DFT results

2H-NbS2 (P63/mmc) (-1.2% biaxial strain in the (0001) plane) was studied in GFN1-xTB (tight binding) (remark: doubtful: it relaxed to a cell whose proportions differ from the given one's by over 8%; without LO-TO splitting), where its highest phonon wavenumber at q = 0 (without LO–TO splitting) equals 364 cm⁻¹. In experiments on unstrained NbS2 (3-layer polytype, R3m), the highest zone-centre phonon is 450 cm⁻¹ (Raman spectroscopy).
TiAu4 (I4/m) (+0.8% biaxial strain in the (110) plane) was studied in EAM (force field) (remark: without LO-TO splitting), where its highest phonon wavenumber at q = 0 (without LO–TO splitting) equals 189 cm⁻¹.
Within PET-MAD-S 1.6 (machine-learned potential), Cd5SSeTe3 (R3m) (remark: without LO-TO splitting) is found to have a highest phonon wavenumber at q = 0 (without LO–TO splitting) of 264 cm⁻¹.
Within BEEF-vdW, Rb2Ga2SiGe (P-6m2) (remark: without LO-TO splitting) is found to have a highest phonon wavenumber at q = 0 (without LO–TO splitting) of 318 cm⁻¹.
Within PBEsol, VFeBi (P6_3/mmc) (remark: without LO-TO splitting) is found to have a highest phonon wavenumber at q = 0 (without LO–TO splitting) of 225 cm⁻¹.
Within r2SCAN, ordered Mg0.5Hg0.5Te (Pmn2_1) (remark: without LO-TO splitting) is found to have a highest phonon wavenumber at q = 0 (without LO–TO splitting) of 255 cm⁻¹.
SrHfPd2 (P4/mmm) was studied in PBEsol (remark: without LO-TO splitting), where its highest phonon wavenumber at q = 0 (without LO–TO splitting) equals 162 cm⁻¹.
ScIrCu (Cmcm) was studied in HSE06 (remark: without LO-TO splitting), where its highest phonon wavenumber at q = 0 (without LO–TO splitting) equals 257 cm⁻¹.
Si2CGe (Fmm2) (under uniaxial strain of -2.4% in the [001] direction, other dimensions fixed) was studied in MACE-MPA-0 (machine-learned potential) (remark: without LO-TO splitting), where its highest phonon wavenumber at q = 0 (without LO–TO splitting) equals 498 cm⁻¹.
Within r2SCAN+D3(BJ), TiSSe (P3m1) (remark: without LO-TO splitting) is found to have a highest phonon wavenumber at q = 0 (without LO–TO splitting) of 381 cm⁻¹.
Within SevenNet-l3i5 (machine-learned potential), Sr3AlO (Pm-3m) (remark: without LO-TO splitting) is found to have a highest phonon wavenumber at q = 0 (without LO–TO splitting) of 240 cm⁻¹.
SnPbGe2 (Pmc2_1) (under biaxial strain of -1.6% in the (001) plane) was studied in PET-OMAD-S (machine-learned potential) (remark: without LO-TO splitting), where its highest phonon wavenumber at q = 0 (without LO–TO splitting) equals 220 cm⁻¹.